Q: What does r²SCAN give for BErFe₄ in P6/mmm?
A: The density is 8.62 g/cm³, the energy above competing phases is 19 meV/atom and the states at Fermi level is 0.37 per eV per atom.

Q: What does r²SCAN give for La₂Rh in Pnma (spin-orbit: if heavy)?
A: The logarithmic mean energy of the phonons that couple in r2SCAN, with any correction for spin-orbit coupling is 7.2 meV, the London penetration depth without defects in r2SCAN, with any correction for spin-orbit coupling is 91 nm, the coherence length without defects in r2SCAN, with any correction for spin-orbit coupling is 106 nm, the spread of the superconducting gap over the Fermi surface in r2SCAN, with any correction for spin-orbit coupling is 24 % and the product of λ and the phonons' mean square energy in r2SCAN, with any correction for spin-orbit coupling is 61 meV².

Q: What does r²SCAN give for a CdPb₃Y₂(131) slab in Cmmm?
A: The work function is 3.8 eV.

Task: estimate the r²SCAN result for K4ReO5 in I4.
Answer: formation energy -1.8 eV per atom

Q: What does r²SCAN give for CrB-type BMn?
A: The shear modulus is 197 GPa and the Young's modulus is 469 GPa.

Task: estimate the Meep, on r2SCAN+rVV10 result for LiPSn in P6₃mc (gap: own, wavelength: 193, period: 100, width: 30, height: 150).
Answer: wire-grid extinction ratio at 193 nm 14.1 dB and wire-grid transmittance at 193 nm 31 %

Q: What does AMSET without the carriers' screening of phonons (r2SCAN's bands fitted to HSE06's, with spin-orbit coupling) give for HgTe₃Zn₂ in Cc?
A: The share of polar phonons in the pure crystal's scattering of holes at 600 K is 94 %, the ratio of the best axis's peak power factor with holes at 600 K by AMSET to the worst axis's at that doping is 1.1, the peak power factor with holes at 600 K by AMSET along the best axis is 12.5 μW/(cm K²), the conductivity with 10¹⁹ holes per cm³ at 600 K by AMSET is 42 S/cm and the mobility with 10¹⁹ holes per cm³ at 600 K by AMSET is 26 cm²/(V s).

Q: What does r2SCAN+D4 give for orthorhombic GeN₂Zn?
A: The volume is 11 Å³ per atom.
In the lab, it shows a volume of 11.40 Å³/atom (diffraction).

Q: What does r2SCAN, harmonic give for ZnPt3O6 in Cmmm (element: Zn)?
A: The lowest optical phonon at Γ (negative if imaginary) by r2SCAN is 100 cm⁻¹, the highest phonon at Γ without the LO shift by r2SCAN is 741 cm⁻¹, the lowest phonon among the waves that double the cell (negative if imaginary) by r2SCAN is 33 cm⁻¹, the most imaginary phonon (negative, or 0 if there is none) by r2SCAN is 0 cm⁻¹, the top of the phonon spectrum by r2SCAN is 779 cm⁻¹ and the mean phonon frequency by r2SCAN is 390 cm⁻¹.

Task: estimate the r2SCAN+rVV10 result for O₉P₂Te₂ in Cc.
Answer: shear modulus 44 GPa and Young's modulus 107 GPa

Q: What does r²SCAN give for BaNd2ZnO5 in I4/mcm?
A: The formation energy is -3.0 eV per atom.

Task: estimate the G0W0 from r2SCAN result for Zn2TeSe in R3m (start: r²SCAN).
Answer: least direct gap by G0W0 from r2SCAN 1.80 eV and excess of the least direct gap over the band gap by G0W0 from r2SCAN 0.00 eV
In the lab, ZnSe0.5Te0.5 (alloy, F-43m) shows a band gap of 2.3 eV.

Q: What does HSE06+D3 give for La4Pt2I3 in P-3m1?
A: The density is 7.61 g/cm³ and the energy above competing phases is 42 meV/atom.

Task: estimate the r²SCAN result for BFe₄Gd in P6/mmm.
Answer: largest atomic moment 7.35 μB, magnetisation 0.20 T, size of the spin polarisation at Fermi level 19 % and lead of parallel spins over the best other order -89 meV per magnetic atom

Task: estimate the r2SCAN+U+rVV10 result for BaCu2O2 in I41/amd.
Answer: density 6.10 g/cm³ and energy above competing phases -39 meV/atom

Q: What does time-dependent r2SCAN give for MgSi₂₃ in Pm-3n?
A: The main peak of electron energy loss by TDDFT is 15.5 eV.